First-principles data

| crystal | space group | functional | volume [Å³/atom] | observed |
|---|---|---|---|---|
| Mg4HfZrTi2O12 | R3 | N12 | 10.5 | - |
| CsK2I3 | P-3m1 | DFT-PBEsol | 47.1 | - |
| AuGaGeSe4 | C2 | PET-MAD-S 1.6 (machine-learned potential) | 24.9 | - |
| Ba3 La4 O9 | R3 | DFT-r2SCAN | 19.7 | - |
| Cu1 Ni1 Sn2 | P-3m1 | DFT-r2SCAN | 17.7 | - |
| Ruddlesden-Popper Sr2TiO4 | - | DFT-PBEsol | 13.4 | volume 13.58 Å³/atom (diffraction) |
| In2 S4 Te1 | I4/m | DFT-HSE06 | 27.4 | - |
| SrMgBi2 | I4/mmm | DFT-HSE06 | 32.0 | - |
| Pt4Cu3 | I4/mmm | DFT-r2SCAN | 13.7 | - |
| Ga1 O8 P2 Sr1 | C2/m | SevenNet-0 (machine-learned potential) | 13.4 | - |
| Pd1 Pt1 S6 Si2 | Cm | DFT (LDA) | 19.2 | - |
| Fe2 Ni1 | Cmcm | DFT-PBEsol | 10.9 | - |